WC gives tetragonal Ba2InO4 in I4/mmm a density of states within about 0.2 eV of the Fermi energy of 1.165 states/eV per atom.

PET-MAD-S 1.6 (machine-learned potential) predicts that TaW3Mo2 in Cmm2 has a frequency of the lowest Γ-point optical mode (negative values denote imaginary frequencies) of 61.82 1/cm.

HISS predicts that Mg4SeTe3 in P-4m2 has a calculated Eg^dir of 3.386 eV.

HISS predicts that rhombohedral B6C in R-3m (remark: doubtful) has a calculated band gap Eg of 0.5 eV.

LDA predicts that hexagonal Ag2LaZn3 in P6/mmm has an E_form of -0.3 eV atom⁻¹.

HSE predicts that ZrAuAl in P63/mmc (-3% uniaxial strain along [11-20]) has a frequency of the lowest Γ-point optical mode (negative values denote imaginary frequencies) of -132.8 1/cm.

PET-MAD-S 1.6 (machine-learned potential) gives MgHg4Se5 in R3m an elastic stiffness constant C44 of 11.98 GPa, a Poisson's ratio from the Hill-averaged bulk and shear moduli of 0.367, a longitudinal sound velocity vl (polycrystalline) of 3.040 km s⁻¹, a polycrystalline transverse sound velocity of 1.391 km s⁻¹ and a ΘD (elastic) of 151.8 K.

HSE gives tetragonal B3N2Sb in P-4m2 a frequency of the lowest Γ-point optical mode (negative values denote imaginary frequencies) of -179.1 1/cm.

LDA gives Cd2PtAg in P4/mmm (remark: doubtful) a mean Fermi speed of 9.304 10⁵ m/s.

HSE predicts that tetragonal ScAl4As5 in I-4 has a calculated Eg^dir of 2.510 eV.

OFR2 predicts that tetragonal Sr2Fe2OSe2F2 in I4/mmm has a density of states within about 0.2 eV of the Fermi energy of 0.413 states/eV per atom, a spin polarization near the Fermi level of -22.96 % and a maximum atom-resolved spin moment of 3.397 μ_B.

PET-OMat-S (machine-learned potential) gives Zr2RuSi2 in Immm (+1% uniaxial strain along [001], other dimensions held) (remark: without LO-TO splitting) a top zone-centre optical mode of 419 1/cm.

r²SCAN predicts that triclinic CuAgGa2S2Se2 in P1 has an E_form of -0.6 eV atom⁻¹.

MACE-MPA-0 (machine-learned potential) predicts that rhombohedral MgTa2C in R3m has a Hill-averaged shear modulus GH of 56.71 GPa, an E_Hill of 149.3 GPa, an elastic stiffness constant C11 of 256.6 GPa, an elastic stiffness constant C12 of 112.5 GPa, an elastic stiffness constant C13 of 78.14 GPa and an elastic stiffness constant C33 of 191.6 GPa.

optB86b-vdW predicts that orthorhombic CoPd3Si8 in Cmmm has an E_form of -0.2 eV atom⁻¹.

r²SCAN+rVV10 predicts that monoclinic LuH2S2Cl in P21/m has a volume of 17 Å3/atom.

B3LYP predicts that MgCdO2 in R-3m has a calculated band gap Eg of 3.3 eV.

PET-MAD-S 1.6 (machine-learned potential) predicts that trigonal Pb2CGe in P3m1 (remark: without LO-TO splitting) has a top zone-centre optical mode of 448 1/cm.

r²SCAN+rVV10 predicts that rhombohedral CaLa2Cu in R-3m (remark: doubtful: it includes the strain energy of another functional's geometry) has an E_form of 0.1 eV atom⁻¹.

DD-r²SCANH gives tetragonal MgAl2Se4 in I-42m (+3% biaxial strain in the (001) plane) a calculated band gap Eg of 3.6 eV.

HSE gives Cs2CaCd2Se4 in C2/m (-2% biaxial strain in the (010) plane) a calculated band gap Eg of 2.4 eV.

r²SCAN+D3(BJ) gives tetragonal Ba3SiS5 in I4/mcm a frequency of the lowest Γ-point optical mode (negative values denote imaginary frequencies) of 48.26 1/cm, an average high-frequency dielectric constant of 4.848, a direction-averaged n(0) of 2.202 and an optical birefringence (extraordinary minus ordinary) of 0.015.

optPBE-vdW gives KRb3Sr4As4 in I4mm a volume of 40 Å3/atom.

DD-r²SCANH+SOC predicts that orthorhombic lead(II) oxide in Pnma has a calculated Eg^dir of 2.991 eV. Experimentally, PbO (P4/nmm) has a smallest direct gap of 2.84 eV (300 K, optical absorption).

r²SCAN predicts that cubic Cd6HfO8 in Fm-3m (on the lattice of Ca6HfO8) (remark: doubtful) has an εs of 19.

SevenNet-l3i5+D3(BJ) (machine-learned potential) predicts that AsOF in P-1 (at 2 GPa) (remark: without LO-TO splitting) has a top zone-centre optical mode of 689 1/cm.

r²SCAN predicts that rhombohedral Mo4SnPb3O16 in R3 has an E_form of -1.9 eV atom⁻¹.

MACE-MPA-0 (machine-learned potential) predicts that trigonal InAlBSb3 in P3m1 (remark: without LO-TO splitting) has a top zone-centre optical mode of 460 1/cm.

GGA-PBEsol gives trigonal Ga2AlAs3 in P3m1 (remark: without LO-TO splitting) a top zone-centre optical mode of 364 1/cm.

r²SCAN+D3(BJ)-ATM gives Ca2Ta2O7 in Fd-3m a volume of 13 Å3/atom. In experiments on it, the volume is 12.67 Å³/atom (diffraction).

r²SCAN predicts that Pd6InSn in Fm-3m has a λep of 0.326 and an electronic mean free path at T = 300 K of 7.930 nm.

rSCAN predicts that orthorhombic Zr2CN in Pmma has an E_form of -1.4 eV atom⁻¹.